Calculated properties

Compound, Space group, Case, Functional, Remark, Result, lab value
cubic aluminum monophosphide, -, -, DFT (PBEsol), -, lattice parameter along the a axis 5.468 Å; mass density 2.355 g/cc; average nearest-neighbor distance 2.368 Å; smallest first-neighbour distance of aluminum 2.368 Å; longest Al bond length in the first coordination shell 2.368 Å, "a = 5.463 Å (298 K), density = 2.42 g/cm³ (zincblende, 298 K)"
beta-iron monoboride, Pnma, -, DFT (PBE), -, "near-Fermi-level density of states (DOS, window half-width ≈ 0.2 eV) 0.799 states/eV per atom; spin polarization near EF -71.62 %; maximum spin magnetic moment on a single atom 1.234 Bohr magnetons", "ordered moment = 1.1 μB (for Fe, 4 K, magnetisation)"
neodymium copper oxide, I4/mmm, -, DFT (LDA), -, magnetic moment per atom 0.79 μB per atom, -
ThTe2I2, -, sheet, r2SCAN+D3(BJ), -, conduction band minimum below the vacuum level 3.96 eV, -
AlIrTa2, Pmmm, -, DFT (PBE), doubtful: it includes the strain energy of another functional's geometry, ΔHf -0.41 eV atom⁻¹, -
B1 silver monochloride, -, "uniaxially strained by +3% along [001], zero transverse strain", PBE0@PBE, -, calculated lowest direct bandgap 4.846 eV, "unstrained AgCl (Fm-3m): smallest direct gap = 5.1 eV (roughly, at an unstated temperature, from the absorption edge)"
1T-PtSe2, P-3m1, -, DFT (LDA), -, incompressibility 76 GPa, -
Mg3Al2O6, R3m, -, DFT (PBEsol), -, ΔHf -2.84 eV atom⁻¹, -
CdZnYEr, F-43m, -, DFT (PBEsol), -, "near-Fermi-level density of states (DOS, window half-width ≈ 0.2 eV) 1.807 states/eV per atom; average band velocity magnitude at EF 1.594 10⁵ m/s; spin polarization near EF -57.58 %; maximum spin magnetic moment on a single atom 2.443 Bohr magnetons", -
monoclinic lanthanum orthotantalate, -, -, DFT (PBE), -, ΔHf -3.27 eV atom⁻¹, -
YAlSi2O7, C2, -, DFT (PBEsol), doubtful: it includes the strain energy of another functional's geometry, ΔHf -3.06 eV atom⁻¹, -
vacancy-ordered double perovskite caesium hexachloroplumbate(IV), -, at 1.5 GPa, DFT (PBE), -, lattice parameter along the a axis 10.38 Å; mass density 4.071 g/cc; average nearest-neighbor distance 2.807 Å; smallest first-neighbour distance of chlorine 2.560 Å; longest Cl bond length in the first coordination shell 2.560 Å; change in cell volume -11.57 %, "Cs2PbCl6 (K2PtCl6 type (J1_1), Fm-3m) at ambient pressure: a = 10.44 Å"
Ba6VSiO10, I-42m, -, DFT (r2SCAN), -, magnetic moment per atom 0.06 μB per atom, -
NbLuSe4, P-6m2, +0.5% (0001) biaxial strain, r2SCAN+D3(BJ), -, "near-Fermi-level density of states (DOS, window half-width ≈ 0.2 eV) 1.081 states/eV per atom", -
Nb3HfN4, Pmm2, -, r2SCAN+rVV10, doubtful: it includes the strain energy of another functional's geometry, ΔE vs. Imm2 order 1.026 meV per atom, -
ordered ZnSn0.5Ge0.5N2, Pc, -, PET-OMat-S (machine-learned potential), -, lowest optical-branch frequency at the BZ center (negative for an imaginary mode) 106.8 cm^-1, -